Sr₂ZrTi(BO₃)₄ [#148] was studied in r2SCAN, where its calculated energy gap equals 3.30 eV.
Zr(TeO3)2 [Pa-3] was studied in PBE0, where its calculated energy gap equals 5.66 eV.
Within HSE06, HfGaSb [#43] is found to have a calculated energy gap of 0.00 eV.
Within HSE06, RbTlO₂ [#122] is found to have a calculated energy gap of 1.69 eV.
Within HSE06 with spin-orbit coupling, LaBe₂B₃O₈ [#1] is found to have a calculated energy gap of 6.82 eV.
PbIn2O4 [Pnma] was studied in HSE06, where its calculated energy gap equals 3.21 eV.
Within HSE06, La₂Si₂O₇ [#12] is found to have a calculated energy gap of 6.22 eV.
Tl4AgGaTe4 [C2] was studied in HSE06, where its calculated energy gap equals 0.99 eV.
CaNi3O6 [Cmmm] was studied in r2SCAN, where its calculated energy gap equals 0.00 eV.
Within r2SCAN, Li₂PdH₂ [#139] is found to have a calculated energy gap of 0.00 eV.
Within DD-r2SCANH with spin-orbit coupling, Cs₂TlAs₃P₄ [#36] is found to have a calculated energy gap of 2.10 eV.
TmRhZrRuTe2 [R3m] was studied in HSE06 (remark: 4f levels left out), where its calculated energy gap equals 1.20 eV.
Within r2SCAN, Ti₄NbN₅ [#87] is found to have a calculated energy gap of 0.00 eV.
Within HSE06, Mg₆As₃P [#164] is found to have a calculated energy gap of 1.61 eV.
Zn₂AuGaTe₄ [#121] was studied in HSE06, where its calculated energy gap equals 1.31 eV.
Within an optimally tuned hybrid, CaAl₂O₄ [#146] is found to have a calculated energy gap of 6.62 eV.
rocksalt MgS [#225] was studied in GW (G₀W₀@r2SCAN), where its calculated energy gap equals 4.79 eV.
In experiments on Mg2SiO4 (forsterite, olivine, Pnma), the band gap is 8.8 eV (approximate). Mg₂SiO₄ [#164] was studied in HSE06, where its calculated energy gap equals 6.67 eV.
Within HSE06, Tl2In10SnGe2Te19 [C2] is found to have a calculated energy gap of 1.53 eV.
Within r2SCAN+rVV10, BiScSe₃ [#11] is found to have a calculated energy gap of 1.16 eV.
La₆YS₈ [#225] was studied in r2SCAN+rVV10, where its calculated energy gap equals 0.00 eV.
CdI [#166] was studied in DD-RSH-CAM with spin-orbit coupling, where its calculated energy gap equals 3.09 eV.
Measurements on PrScO3 (Pnma) find a band gap of 4.74 eV. Within r2SCAN, PrScO3 [Pnma] (remark: 4f levels left out) is found to have a calculated energy gap of 4.88 eV.
MgInGaTe₂Se₂ [#1] was studied in HSE06, where its calculated energy gap equals 2.07 eV.
Within TASK, BaAgTeF [#129] is found to have a calculated energy gap of 2.92 eV.
Within HSE06, BeTiGeO5 [Pnma] is found to have a calculated energy gap of 4.11 eV.
Sn₃As₄ [#215] was studied in r2SCAN+rVV10, where its calculated energy gap equals 0.83 eV.
Within r2SCANh, SrBe(CN₂)₂ [#140] is found to have a calculated energy gap of 3.75 eV.
When LiGaO2 (Pna21) is measured, the band gap is 5.6 eV (powder, optical band gap). Within DD-r2SCANH with spin-orbit coupling, LiGaO₂ [#122] is found to have a calculated energy gap of 6.79 eV.
Within HSE06+D3, MgAl2Se4 [R-3m] is found to have a calculated energy gap of 2.26 eV.
Within HSE06, ZnSb₂ [#141] is found to have a calculated energy gap of 0.00 eV.
Within HSE06, Cu₂Ag₂SnP₁₀ [#8] is found to have a calculated energy gap of 0.36 eV.